First-principles data

Formula; Symmetry; experiment; Functional; Volume [Å³/atom]
CrB-type ZrNi; -; volume = 16.65 Å³/atom (diffraction); DFT-PBEsol; 16.1
DyNiSn; Pnma; volume = 20.26 Å³/atom (diffraction); DFT-r2SCAN; 20.1
AlHfNbO₆; P4₂nm; -; SCAN; 10.9
ZnRh2Te4; Fd-3m; -; r²SCAN+rVV10; 24.9
W₃C₂; R-3c; -; DFT-r2SCAN; 11.7
Ca₂Y₆SbSe₇; P6₃/mmc; -; DFT-r2SCAN; 25.2
kagome Fe₃Sn₂; R-3m; -; DFT-r2SCAN; 16.4
AgTe; Pbca; AgTe (Pnma): volume = 25.74 Å³/atom (diffraction); r²SCAN+rVV10; 27.0
(NH₄)₂HfBr₆; Fm-3m; -; rev-vdW-DF2; 17.5
CuBe₃GaO₅; R3m; -; HSEsol; 8.2
strontium bromide (SrBr₂); Pbca; SrBr2 (P4/n): volume = 32.08 Å³/atom (diffraction); DFT-r2SCAN; 34.0
RaAs₂O₆; C2; -; r²SCAN+rVV10; 15.2
Li₂Ga₃AsTe₄; Cmc2₁; -; r²SCAN+rVV10; 27.8
cubic antiperovskite potassium auride oxide; -; volume = 28.78 Å³/atom (diffraction); DFT-r2SCAN; 28.5
ScSiSe; P4/nmm; -; DFT-r2SCAN; 18.8
strontium peroxide (SrO₂); C2/c; SrO2 (I4/mmm): volume = 13.76 Å³/atom (diffraction); r²SCAN+rVV10; 14.6
As2TeS2; C2; -; r²SCAN+rVV10; 29.1
NaCaBrCl₄; Pnma; -; HSEsol; 29.8
Be₁₂BC₅; P-3m1; -; DFT-PBEsol; 6.8
HfSn₂O₆; Pnnm; -; DFT-r2SCAN; 12.3
sinoite (disilicon dinitride oxide); -; volume = 11.70 Å³/atom (diffraction); r²SCAN+rVV10; 11.8
Cs₂Hf₇O₁₅; C2/m; -; DFT-r2SCAN; 16.3
manganese metavanadate (MnV₂O₆); C2/m; volume = 11.39 Å³/atom (diffraction); r²SCAN+U; 13.1
double perovskite Sr₂AlSbO₆; -; -; DFT-r2SCAN; 11.7
La2TaVO8; Cm; -; DFT-r2SCAN; 13.0
wurtzite AgBr; P63mc; AgBr (Fm-3m): volume = 24.04 Å³/atom (diffraction); DFT-r2SCAN; 30.5
TiTaSbO₆; C2; -; DFT-r2SCAN; 12.3
ScGaN₂; P3m1; -; r²SCAN+rVV10; 11.6
Cs(OF₂)(PF₆); P-1; -; r²SCAN+rVV10; 15.2
tetraphosphorus triselenide (P₄Se₃); R3m; -; r²SCAN+rVV10; 26.3
mercury(II) iodate (Hg(IO₃)₂); P3; Hg(IO3)2 (P21): volume = 15.78 Å³/atom (diffraction); r²SCAN+rVV10; 14.6
NdYIn2O6; P31m; -; r²SCAN+rVV10; 14.4